Q: What does r2SCAN+rVV10 give for tetragonal tantalum selenide Ta$_{2}$Se$_{5}$ [I4/mmm] (remark: doubtful: it includes the strain energy of another functional's geometry)?
A: The total-energy difference E − E_Cmmm is 185.4 meV per atom.

In experiments on MgSiO3 (Pbca), the volume is 10.39 Å³/atom (diffraction).
Task: estimate the SevenNet-0 (machine-learned potential) result for high-pressure clinoenstatite (MgSiO3) [C2/c].
Answer: volume per atom 10.5 Å^3/atom

Q: What does r2SCAN+rVV10 give for rhombohedral YbGeBiCl [R3m] (remark: 4f levels left out)?
A: The calculated direct gap E$_{g}$,dir is 0.851 eV.

Q: What does DFT (PBEsol) give for hexagonal cesium lanthanum titanium telluride CsLaTi$_{2}$Te$_{6}$ [P$\bar{6}$m2]?
A: The enthalpy of formation is -0.85 eV per atom.